{"compound": "aluminum phosphate", "space_group": "P-42m, tetragonal", "method": "HSE06", "theoretical band gap [eV]": 6.92, "expt.": "AlPO4 (phase not stated): optical gap = 8.1 eV"}
{"compound": "Zr2I3Br3", "space_group": "P-62m, hexagonal", "system": "NSP calculation", "method": "HSEsol", "theoretical band gap [eV]": 0.97}
{"compound": "sodium lutetium tungstate", "space_group": "I-4m2, tetragonal", "method": "HSE06", "theoretical band gap [eV]": 5.59}
{"compound": "Sr2C6(CO3)Cl2", "space_group": "Amm2", "method": "HSE06", "theoretical band gap [eV]": 0.11}
{"compound": "AcRhSi", "space_group": "P4/nmm", "method": "r²SCAN+rVV10", "theoretical band gap [eV]": 0.00}
{"compound": "BaSbO3", "space_group": "C2/m, monoclinic", "method": "DD-r²SCANH with spin-orbit coupling", "theoretical band gap [eV]": 2.85, "expt.": "BaSbO3 (breathing-distorted cubic perovskite, Fm-3m): smallest direct gap = 2.54 eV (powder, 300 K, diffuse reflectance spectroscopy)"}
{"compound": "cotunnite-type lead bromide", "method": "DD-r²SCANH with spin-orbit coupling", "theoretical band gap [eV]": 3.94, "expt.": "band gap = 4.1 eV (8 K, two-photon excitation spectroscopy)"}
{"compound": "AuTlRb2S2", "space_group": "C2/c, monoclinic", "method": "HSE06", "theoretical band gap [eV]": 2.54}
{"compound": "CsPt3Pb", "space_group": "Pmmn", "method": "r2SCAN", "theoretical band gap [eV]": 0.00}
{"compound": "C14 FeBe2", "space_group": "P63/mmc", "system": "no spin", "method": "r2SCAN", "theoretical band gap [eV]": 0.00, "expt.": "FeBe2 (P63/mmc): band gap = 0 eV (a metal, no gap)"}
{"compound": "Pt2LaBa", "space_group": "Fm-3m, cubic", "method": "PBE", "theoretical band gap [eV]": 0.00}
{"compound": "Cd3La2O2Br8", "space_group": "P-3m1, trigonal", "method": "HSE06", "theoretical band gap [eV]": 4.19}
{"compound": "PbRh", "space_group": "P6/mmm, hexagonal", "method": "PBE", "theoretical band gap [eV]": 0.00}
{"compound": "W2Te3Se", "space_group": "P-1, triclinic", "method": "r²SCAN+rVV10", "theoretical band gap [eV]": 0.00}
{"compound": "YAH (yttrium orthoaluminate)", "method": "HSE06", "theoretical band gap [eV]": 5.29}
{"compound": "PbSeO3", "space_group": "P41", "method": "HSE06", "theoretical band gap [eV]": 4.31, "expt.": "PbSeO3 (P21/m): band gap = 3.17 eV"}
{"compound": "AgRbS2", "space_group": "P4/mbm, tetragonal", "method": "r²SCAN+rVV10", "theoretical band gap [eV]": 1.06}
{"compound": "K3BiCo2W2O12", "space_group": "P42/nnm", "method": "r²SCAN+U", "theoretical band gap [eV]": 1.27}
{"compound": "SrCaH4", "space_group": "P21/m", "method": "r2SCAN", "theoretical band gap [eV]": 3.53}
{"compound": "Ra2MnO4", "space_group": "Fmm2", "method": "HSE06", "theoretical band gap [eV]": 1.75}
{"compound": "ZnCdS2", "space_group": "I-42d, tetragonal", "method": "r²SCANh", "theoretical band gap [eV]": 2.61}
{"compound": "potassium aluminate", "space_group": "I-42d, tetragonal", "method": "r2SCAN", "theoretical band gap [eV]": 4.85}
{"compound": "Mo5La2N9", "space_group": "P4/mmm, tetragonal", "method": "r2SCAN", "theoretical band gap [eV]": 0.00}
{"compound": "MnCuLiS2", "space_group": "P2/m, monoclinic", "method": "PBE", "theoretical band gap [eV]": 1.23}
{"compound": "Zn2Se2·5H2O", "space_group": "C2, monoclinic", "method": "r²SCAN+D4", "theoretical band gap [eV]": 2.81}
{"compound": "ScLuSi2O7", "space_group": "C2, monoclinic", "method": "HSE06", "theoretical band gap [eV]": 6.71}
{"compound": "thallium indium disulfide-III", "method": "HSE06", "theoretical band gap [eV]": 0.88, "expt.": "TlInS2 (C2/c): band gap = 2.2 eV (indirect)"}
{"compound": "MoTiAlO6", "space_group": "Cmmm, orthorhombic", "method": "r2SCAN", "theoretical band gap [eV]": 0.82}
{"compound": "iodine monobromide", "space_group": "Cmcm, orthorhombic", "method": "r²SCAN+rVV10", "theoretical band gap [eV]": 1.63}
{"compound": "MoTl4O5", "space_group": "P21, monoclinic", "method": "r2SCAN", "theoretical band gap [eV]": 2.66}
{"compound": "BaCdOS", "space_group": "P63mc", "method": "HSE06", "theoretical band gap [eV]": 3.08}
{"compound": "KNiIO6", "space_group": "P312", "method": "HSE06", "theoretical band gap [eV]": 3.28}